As measured, PtCo (P4/mmm) has a volume of 13.34 Å³/atom (diffraction). According to r2SCAN, L11 PtCo has an atomic volume of 13 Å³/atom. At the r2SCAN+rVV10 level, KGaSi [P63/mmc] shows an atomic volume of 27 Å³/atom. At the r2SCAN level, CoCeGe2 [Cmcm, No. 63] shows an atomic volume of 19 Å³/atom. In the lab, Na2SiO3 (Cmc21) shows a volume of 12.58 Å³/atom (diffraction). At the HSE06 level, Na2SiO3 [Cmc21] shows an atomic volume of 13 Å³/atom. At the HSE06+D3 level, PdYSb [F-43m, No. 216] shows an atomic volume of 22 Å³/atom. At the PBEsol level, Y2SbO2 [I4/mmm] shows an atomic volume of 19 Å³/atom. As measured, Cs3AlF6 (Fm-3m) has a volume of 20.26 Å³/atom (diffraction). At the PBE0 level, cesium hexafluoroaluminate (Cs3AlF6) [Fm-3m, No. 225] shows an atomic volume of 20 Å³/atom. Experiment gives TaAgK2S4 (Fddd) a volume of 27.69 Å³/atom (diffraction). At the r2SCAN+rVV10 level, TaAgK2S4 [Fddd, No. 70] shows an atomic volume of 27 Å³/atom. At the r2SCAN+rVV10 level, KCdAs [P63/mmc] shows an atomic volume of 29 Å³/atom. According to r2SCAN, L12 Al3Mg has an atomic volume of 17 Å³/atom. According to r2SCAN, InCe [Pmmm, No. 47] has an atomic volume of 29 Å³/atom. In experiments on K2CO3 (P21/c), the volume is 15.71 Å³/atom (diffraction). At the HSE06 level, β-potassium carbonate [C2/c, No. 15] shows an atomic volume of 16 Å³/atom. According to r2SCAN+rVV10, HgTl2GeSe4 [I-42m, No. 121] has an atomic volume of 27 Å³/atom. According to r2SCAN, hexagonal lithium zinc antimonide has an atomic volume of 20 Å³/atom. According to r2SCAN, CaBeGe [P-6m2] has an atomic volume of 19 Å³/atom. Measurements on KLiTe (P4/nmm) find a volume of 30.12 Å³/atom (diffraction). At the r2SCAN+rVV10 level, KLiTe [P63/mmc] shows an atomic volume of 31 Å³/atom. Experiment gives K3GaF6 (Fm-3m) a volume of 16.26 Å³/atom (diffraction). According to r2SCAN, potassium hexafluorogallate (K3GaF6) [Fm-3m, No. 225] has an atomic volume of 16 Å³/atom. Experimentally, TiNBr (Pmmn) has a volume of 18.26 Å³/atom (diffraction). At the r2SCAN+D4 level, FeOCl-type titanium nitride bromide shows an atomic volume of 18 Å³/atom.